Computed values

r2SCAN predicts that ordered Hf0.5Zr0.5Mn2 (space group F-43m) (remark: doubtful) has a V/N of 14.5 Å³ per atom.
PBEsol gives SnPb3S2Se2 (space group Cm) a formation energy from the elements of -0.52 eV atom⁻¹.
LDA gives ordered CdAs0.75P1.25 (space group P2) a conduction-band effective mass of 0.26 m_e.
PBEsol predicts that Rh2Ni4AlGe5 (space group I4/mmm) has a density of states within about 0.4 eV of the Fermi energy of 0.564 states/eV per atom, an isotropic shear modulus μ (Hill approximation) of 26.02 GPa, an E_Hill of 74.36 GPa, a C11 of 221.2 GPa, a C12 of 141.0 GPa and a C13 of 157.0 GPa.
HSE06 gives In3IrAu2 (space group P4/mmm) (on the lattice of Mg3IrAu2) (remark: without LO-TO splitting) a highest phonon wavenumber at q = 0 (without LO–TO splitting) of 195 cm⁻¹.
MACE-MPA-0 (machine-learned potential) gives Sc2MnRu2Sn (space group P-3m1) a lowest optical-branch frequency at the BZ center (negative for an imaginary mode) of 130.9 cm⁻¹.
PBEsol predicts that Ag2ZnSnS4 (space group Pc) (+0.75% biaxial strain in the (001) plane) has an energy relative to the unstrained structure of 0.691 meV/atom and a mean biaxial stress (tension positive) of 0.665 GPa.
r2SCAN gives double perovskite Ba2HoSbO6 (-4.5% biaxial strain in the (001) plane) (remark: not the ground state) a total magnetic moment per atom of 0.40 μB per atom.
HSE06 gives Ti3Pt3PbSi2 (space group Imm2) (on the lattice of Ti3Pt3GeSi2) a theoretical smallest direct gap of 1.715 eV.
PET-MAD-S 1.6+D3(BJ) (machine-learned potential) predicts that YFCl2 (space group P6_3/mmc) (remark: without LO-TO splitting) has a highest phonon wavenumber at q = 0 (without LO–TO splitting) of 397 cm⁻¹.
PET-OMAD-S (machine-learned potential) gives β-TeO3 a bulk modulus K of 89 GPa.
PET-OMAD-S (machine-learned potential) predicts that Nb4Au (space group Fmmm) has an isotropic shear modulus μ (Hill approximation) of 37.98 GPa, an E_Hill of 105.6 GPa, an isotropic Poisson ratio (VRH) of 0.391, a vL (polycrystal) of 4.408 km/s, a polycrystalline transverse sound velocity of 1.868 km/s and an elastic-constant Debye temperature TD of 242.9 K.
SevenNet-l3i5+D3(BJ) (machine-learned potential) gives La2YLuO6 (space group P-6m2) a bulk modulus K of 99 GPa.
LDA predicts that VNi3 (space group I4/mmm) (on the lattice of TaNi3) has a theoretical energy band gap of 0.00 eV.
PBEsol+SOC gives Ti2Ni3Al (space group P4/mmm) (on the lattice of Ti2Ru3Al) a density of states within about 0.2 eV of the Fermi energy of 1.143 states/eV per atom.
PBEsol gives VRu2Si (space group P4/mmm) a C13 of 213.2 GPa, a C33 of 405.4 GPa, a C44 of 138.2 GPa, an isotropic Poisson ratio (VRH) of 0.297, a vL (polycrystal) of 7.024 km/s and a polycrystalline transverse sound velocity of 3.773 km/s.
PBEsol+DMFT gives TiPt2Ge3 (space group Pm) a highest long-lived on-site d-electron moment in the paramagnetic (PM) phase of 0.144 μB, a maximum equal-time d-shell moment of 1.624 μB and a quasiparticle mass renormalization of 1.076.
HSE06 gives Sr2Li2CoO2S2 (space group I4/mmm) a theoretical energy band gap of 0.00 eV.
r2SCAN gives Ba2ZnWO6 (space group Fm-3m) (remark: without LO-TO splitting) a highest phonon wavenumber at q = 0 (without LO–TO splitting) of 813 cm⁻¹. In the lab, it shows a highest zone-centre phonon of 822 cm⁻¹ (powder, Raman).
r2SCAN predicts that Ba2AuIn3 (space group Cm) (at 4 GPa) has a theoretical energy band gap of 0.00 eV.
PBEsol gives ordered Ga0.75Al0.25P0.25As0.75 (space group Pmm2) (remark: without LO-TO splitting) a highest phonon wavenumber at q = 0 (without LO–TO splitting) of 412 cm⁻¹.
SevenNet-0 (machine-learned potential) gives Ti3V3Mo2WCo3 (space group Imm2) a formation energy from the elements of -0.22 eV atom⁻¹.
HSE06 gives In2Si2S3O3 (space group P1) (+1% uniaxial strain along [001]) a unit-cell edge length a of 5.526 angstrom, a unit-cell parameter b of 5.708 angstrom, a length of lattice vector c of 6.214 angstrom, a density of 4.124 g cm⁻³, an average nearest-neighbor distance ⟨dNN⟩ of 1.910 angstrom and a shortest Si nearest-neighbour distance of 1.629 angstrom.
PET-OMAD-S (machine-learned potential) gives AuGeAs (space group P3m1) a C44 of 56.54 GPa, an isotropic Poisson ratio (VRH) of 0.371, a vL (polycrystal) of 3.619 km/s, a polycrystalline transverse sound velocity of 1.641 km/s and an elastic-constant Debye temperature TD of 207.2 K.
PET-OMat-S (machine-learned potential) predicts that wurtzite CdS (space group P63mc) (-1% uniaxial strain along [0001]) has an energy relative to the unstrained structure of 0.523 meV/atom and a uniaxial normal stress (compression negative) of -0.623 GPa.
r2SCAN predicts that HfTa3C4 (space group Cmmm) has an electron-phonon interaction constant lambda of 0.786 and an electronic mean free path ℓ at room temperature of 4.363 nm.
PBEsol gives AgNi5 (space group Pmmm) a lowest optical-branch frequency at the BZ center (negative for an imaginary mode) of 94.41 cm⁻¹.
HSE06 gives Cd3Zn3S2Te4 (space group Cm) (+0.5% biaxial strain in the (001) plane) a maximum distance from S to its first-shell neighbors of 2.665 angstrom and an ε⊥ (normal to the (001) plane) of -0.330 %.
SOGGA11 gives chalcopyrite CuBSe2 (space group I-42d) (remark: doubtful) an average high-frequency dielectric constant of 10.30 and a n_avg (long-wavelength limit, mean over directions) of 3.209.
vdW-DF3-opt2 gives WSi (space group P4/nmm) a V/N of 14.1 Å³ per atom.
HSE06 predicts that CsAcSeTe (space group R3m) (-2.4% uniaxial strain along [0001]) has a unit-cell edge length a of 4.781 angstrom, a length of lattice vector c of 25.44 angstrom, a density of 5.604 g cm⁻³, an average nearest-neighbor distance ⟨dNN⟩ of 3.341 angstrom, a shortest Te nearest-neighbour distance of 3.333 angstrom and a maximum distance from Te to its first-shell neighbors of 3.333 angstrom.
SCAN+rVV10 gives Mn4Al3Si (space group P4/mmm) (+1.5% biaxial strain in the (001) plane) a theoretical energy band gap of 0.00 eV.